Calculated properties

* Ba2InBi5 (space group I4mm), [110] axis strained uniaxially by -3.6%: HSE06 hybrid DFT average volume per atom 33.9 Å³ per atom
* In2AlGaS4 (space group C2): DFT-LDA theoretical energy band gap 0.35 eV
* CrSiTe3 (space group R-3): DFT-LDA total magnetic moment per atom 0.60 μB/atom [expt.: saturation moment per atom = 0.6 μB (layered van der Waals honeycomb, single crystal, 2 K, isothermal magnetization)]
* PtZn (space group Pmmn), in the unit cell of PtAg: mBEEF theoretical energy band gap 0.00 eV
* MoCo2NiSi5 (space group Cm), [001] axis strained uniaxially by -0.5%: r2SCAN meta-GGA average volume per atom 13.2 Å³ per atom
* Zr4Ni5Pt3Sn4 (space group P-43m): PET-OMat-S (machine-learned potential) wavenumber of the lowest-lying optical phonon at the Brillouin zone centre (negative if imaginary) -54.44 cm⁻¹
* CaGeTe2 (space group Imma): HSE06 hybrid DFT ΔE relative to the R-3m configuration -6.947 meV/atom
* MnPSe4 (space group C2/m): rev-vdW-DF2 total magnetic moment per atom 0.35 μB/atom
* 1T-PtS2 (space group P-3m1), +4.5% [11-20]/[0001] shear strain: DD-r2SCANH theoretical lowest direct bandgap 1.325 eV
* α-cristobalite GeO2 (space group P41212), +3.6% [100]/[001] shear strain: HSE06 hybrid DFT theoretical lowest direct bandgap 5.524 eV, directional harmonic mean hole mass ⟨1/m_h*⟩⁻¹ 2.852 mₑ, energy relative to the unstrained structure 3.003 meV/atom, shear stress σ_s 1.712 GPa [expt.: unstrained GeO2 (rutile, P42/mnm): band gap = 4.68 eV (10 K, optical absorption)]
* Co2Ni3Cu2Al7 (space group Amm2): r2SCAN meta-GGA average volume per atom 11.9 Å³ per atom
* Y2Co2O5 (space group P42/m): DFT (PBEsol) cell length a 6.185 Å, c-axis lattice parameter 5.272 Å, volumetric mass density 6.185 g/cm³, mean nearest-neighbor separation 1.986 Å
* PtCu2 (space group C2/m), at 16 GPa: DFT (PBEsol) near-Fermi-level density of states (DOS, window half-width ≈ 0.2 eV) 0.424 states/eV per atom
* HgIn4P4S (space group R3m): DFT (PBEsol) formation energy from the elements -0.22 eV per atom
* Ba5Zn6 (space group P-6m2): TPSS near-Fermi-level density of states (DOS, window half-width ≈ 0.4 eV) 0.858 states/eV per atom
* Ga3Al2P2Sb3 (space group I-4m2): r2SCAN meta-GGA average volume per atom 25.3 Å³ per atom
* MnCd2 (space group P4/mmm), in the unit cell of MnAl2: PBEsol+SOC near-Fermi-level density of states (DOS, window half-width ≈ 0.2 eV) 0.848 states/eV per atom, highest spin moment of any atom 2.260 μB, maximum absolute local orbital moment 0.008 μB
* SrCa2Cu9 (space group R-3m), -3% biaxial strain in the (0001) plane, other dimensions held: EV93 theoretical energy band gap 0.00 eV
* C22H10Cl4N2 (space group P-1), at 2 GPa: r2SCAN+rVV10 (remark: doubtful) directional harmonic mean hole mass ⟨1/m_h*⟩⁻¹ 1.653 mₑ
* In2PAs (space group P3m1): r2SCAN meta-GGA average volume per atom 27.1 Å³ per atom
* NdS2 (space group P21/c): HSE06 hybrid DFT theoretical energy band gap 0.69 eV
* Ti5ZnSi2 (space group I4/mmm): PET-OMAD-S (machine-learned potential) (remark: without LO-TO splitting) ω_max(Γ) 359 cm⁻¹
* SnPt3S4Se4 (space group P3m1), at 1 GPa: GFN1-xTB (tight binding) average volume per atom 17.2 Å³ per atom
* Hf4Si5Ge3 (space group Cm): DFT (PBEsol) θ_D^el 409.8 K
* Ni3Pd3InSn (space group Pm), (010) plane strained biaxially by +2%: r2SCAN meta-GGA first-shell In bond distance (max.) 2.928 Å, strain along the (010) plane normal -1.720 %
* Ca2SnN2 (space group C2/m), in the unit cell of Ca2FeN2: MS0 (remark: doubtful: the average over energy may be far from the value at the Fermi level itself, and can even change the other way) near-Fermi-level density of states (DOS, window half-width ≈ 0.2 eV) 0.093 states/eV per atom
* MnFeCoNi (space group R3m), (0001) plane strained biaxially by +3%: r2SCAN meta-GGA theoretical energy band gap 0.00 eV
* Fe2PtAgNi4 (space group P4/mmm): EAM (force field) elastic stiffness c44 68.89 GPa, ν_VRH 0.342, aggregate compressional wave velocity V_P 4.211 km/s, S-wave velocity of the polycrystalline material 2.063 km/s, θ_D^el 298.5 K
* MgCdPbHgSe4 (space group I-4), at 4.5 GPa: PBE0 theoretical energy band gap 2.32 eV
* ScInSi2O7 (space group Imma): DFT (PBEsol) theoretical energy band gap 2.75 eV
* NaLiRaSnSe4 (space group I-4), (001) in-plane biaxial strain of -2.4%, no out-of-plane cell relaxation: DFT (PBEsol) median photon energy hν for optical transitions 5.060 eV, energy relative to the unstrained structure 9.710 meV/atom, average in-plane stress (σ_xx + σ_yy)/2 (tensile > 0) -2.377 GPa
* Mn2Fe2PtNi3 (space group C2/m): DFT (PBEsol) average volume per atom 11.6 Å³ per atom